Computed values

MgZn3O4 (space group #26), Pmc21 configuration, 33% heteroatomic pairs
functional: PBE+D3
remark: doubtful: it includes the strain energy of another functional's geometry
heat of formation: -1.75 eV/atom

In3As2Sb (space group #8)
functional: DFT-r2SCAN
remark: doubtful: it includes the strain energy of another functional's geometry
heat of formation: -0.32 eV/atom

Rb3NbO8 (space group #121)
functional: SevenNet-l3i5 (machine-learned potential)
heat of formation: -1.35 eV/atom

W3MoSe8 (space group #187)
functional: PBE+D3(BJ)
heat of formation: -0.59 eV/atom

orthorhombic barium fluoride (space group #62)
functional: DFT-PBE
remark: doubtful: it includes the strain energy of another functional's geometry
heat of formation: -3.86 eV/atom
measured: BaF2 (Fm-3m): formation enthalpy = -1207.1 kJ/mol (298 K)

Mo2SSe3 (space group P3m1)
functional: optB88-vdW
heat of formation: -0.74 eV/atom

Gd3Ru8B2C4 (space group #69)
functional: PBE+U
heat of formation: -0.20 eV/atom

EuCu2GeS4 (space group #152)
functional: PBE+U
heat of formation: -1.04 eV/atom

Ru4SnSi3 (space group #146)
functional: PET-OMAD-S (machine-learned potential)
heat of formation: -0.48 eV/atom

InGaSeTe (space group Cm)
functional: rev-vdW-DF2
heat of formation: -0.35 eV/atom

Ti2TaMoAl12 (space group #123)
functional: DFT-PBEsol
heat of formation: -0.36 eV/atom

GeAl (space group #65)
functional: PET-OMAD-S (machine-learned potential)
heat of formation: 0.15 eV/atom

Ti3VGe4Si4 (space group Imm2)
functional: MACE-MPA-0 (machine-learned potential)
heat of formation: -0.29 eV/atom

Pb3Ge2Se5 (space group #166)
functional: DFT-PBEsol
heat of formation: -0.40 eV/atom

Sc2InGaO6 (space group #1), P1 configuration, 57% heteroatomic pairs
functional: SevenNet-0 (machine-learned potential)
heat of formation: -2.58 eV/atom

ZrPdGe2 (space group #26)
functional: PET-OMat-S (machine-learned potential)
heat of formation: -0.46 eV/atom

In4NPAs2 (space group #111)
functional: WC
remark: doubtful: it includes the strain energy of another functional's geometry
heat of formation: -0.03 eV/atom

Li2Ca2PAs (space group #25)
functional: PET-MAD-S 1.6 (machine-learned potential)
heat of formation: -1.06 eV/atom

Zr2S2SeTe, 2D form
functional: DFT-PBE
heat of formation: -1.20 eV/atom

delta-Ni3Sb
functional: SCAN
remark: doubtful: it includes the strain energy of another functional's geometry
heat of formation: -0.12 eV/atom
measured: formation enthalpy = -75.3 kJ/mol (δ)

KTaO3 (potassium tantalate) (space group #62)
functional: r2SCAN+rVV10
remark: doubtful: it includes the strain energy of another functional's geometry
heat of formation: -2.70 eV/atom
measured: KTaO3 (perovskite, Pm-3m): formation enthalpy = -1408 kJ/mol, or -2.919 eV/atom (powder, calorimetry)

HgMgS2 (space group #123)
functional: DFT-PBEsol
heat of formation: -0.73 eV/atom

CdHgI4 (space group #115)
functional: r2SCAN+D3(BJ)
remark: doubtful: it includes the strain energy of another functional's geometry
heat of formation: -0.78 eV/atom

C40 vanadium digermanide (space group #181)
functional: DFT-PBE
heat of formation: -0.18 eV/atom

GeHgSTe (space group #123)
functional: DFT-PBEsol
heat of formation: -0.03 eV/atom

PbSiBi2 (space group R3m)
functional: PET-MAD-S 1.6 (machine-learned potential)
heat of formation: 0.34 eV/atom

Bi8Se3S (space group #156)
functional: PW91
remark: doubtful: it includes the strain energy of another functional's geometry
heat of formation: -0.15 eV/atom

LiAg2Ga (space group #225)
functional: rSCAN
heat of formation: -0.20 eV/atom

V2Se5 (space group Pmmn)
functional: DFT-PBEsol
heat of formation: -0.28 eV/atom

M-type yttrium tantalate
functional: DFT-PBE
heat of formation: -3.25 eV/atom
measured: formation enthalpy = -2067 kJ/mol (powder, 298 K, oxide melt solution calorimetry)

BaYFe3O7 (space group Cmm2)
functional: PBE+U
heat of formation: -2.41 eV/atom

SrPt2As2 (space group P4/nmm)
functional: DFT-PBE
remark: doubtful: it includes the strain energy of another functional's geometry
heat of formation: -0.73 eV/atom